Compound & Space group & experimental value & Method & Remark & Atomic volume [Å³ per atom] \\
\hline
ordered Sc₀.₅Al₀.₅N & R3̄m & - & DFT-LDA & - & 10 \\
InPd₂Sr₂ & C2/c & volume 25.54 Å³/atom (diffraction) & DFT (PBEsol) & - & 25 \\
CGe₂Si₆Sn₃ & Cm & - & DFT (r2SCAN) & - & 22 \\
Al₂HgSe₄ & C2 & Al2HgSe4 (I-4): volume 24.99 Å³/atom (diffraction) & PW91 & - & 27 \\
PbSi2Ge3 & Pmn21 & - & PET-OMAD-S (machine-learned potential) & - & 24 \\
SSe₃Te₂Zn₆ & C2 & - & PET-OMAD-S+D3(BJ) (machine-learned potential) & - & 23 \\
B20 NiSi & P213 & NiSi (Pnma): volume 12.09 Å³/atom (diffraction) & DFT-LDA & - & 11 \\
GeSi₅W₃ & C2 & - & MACE-MPA-0 (machine-learned potential) & - & 14 \\
Nowotny–Juza AsLiZn & - & - & PET-OMat-S (machine-learned potential) & - & 18 \\
GeMg₂O₄Zn & P2/m & - & DFT (PBE) & - & 11 \\
Td-Te₂W & - & - & PBE+D3(BJ) & - & 25 \\
ordered Si₂.₅Ge₀.₅N₄ & I4̄ & - & MACE-MPA-0 (machine-learned potential) & - & 10 \\
rutile O₂V & - & volume 9.77 Å³/atom (diffraction) & CHGNet 0.3.0 (machine-learned potential) & doubtful: it relaxed to a cell whose proportions differ from the given one's by over 8% & 10 \\
NbP & I4₁md & - & DFT (PBE) & - & 16 \\
PbSn & Cm & - & DFT (PBEsol) & - & 38 \\
ordered AlP₀.₅As₀.₂₅Sb₀.₂₅ & R3m & - & PET-OMAD-S (machine-learned potential) & - & 23 \\